[r2SCAN] Ta2Ni9Bi (I4/mmm): compression modulus = 198 GPa
[r2SCAN] LiLuO4Pb (Imma, No. 74): mass density = 7.60 g/cm^3, atomization energy per atom = 5.05 eV/atom
[r2SCANh] BaZn2Ga2N4 (Cm): volume = 13.0 Å3/atom
[r2SCAN] NiAs-type vanadium phosphide (P63/mmc, No. 194): largest atom-resolved magnetic moment = 1.14 Bohr magnetons, magnetic polarization J = 0.00 T, absolute spin polarisation at the Fermi level = 0.0 %, energy advantage of parallel spin alignment over the best alternative arrangement = -60.9 meV per magnetic atom
[r2SCAN] CsCoO2 (Cmce): largest atom-resolved magnetic moment = 2.59 Bohr magnetons, magnetic polarization J = 0.00 T, energy advantage of parallel spin alignment over the best alternative arrangement = -174 meV per magnetic atom [measured: ordered moment 2.628 μB (for Co, 300 K, neutron powder diffraction)]
[r2SCAN] barium calcium carbonate (R-3, No. 148): mass density = 3.48 g/cm^3, ΔE vs. competing phases = 18 meV atom⁻¹, atomization energy per atom = 6.07 eV/atom [measured: BaCa(CO3)2 (barytocalcite, P21/m): density 3.71 g/cm³]
[r2SCAN] Sr2CuCoO4 (P42/mcm): mass density = 5.48 g/cm^3, ΔE vs. competing phases = 100 meV atom⁻¹, atomization energy per atom = 4.92 eV/atom
[PBE] LuNi4Sn (F-43m): volume = 14.3 Å3/atom [measured: volume 14.18 Å³/atom (diffraction)]
[r2SCAN] Co5O4(PO4) (I-4m2): volume = 10.0 Å3/atom
[r2SCAN+U] AgCl6LiV2 (R3, No. 146): largest atom-resolved magnetic moment = 2.49 Bohr magnetons, magnetic polarization J = 0.00 T, energy advantage of parallel spin alignment over the best alternative arrangement = -5.2 meV per magnetic atom
[r2SCAN] Ba2O3Zn (Cmcm, No. 63): E_f = -2.40 eV/atom
[r2SCAN+rVV10] BeCa2P2 (Pnma, No. 62): E_f = -1.15 eV/atom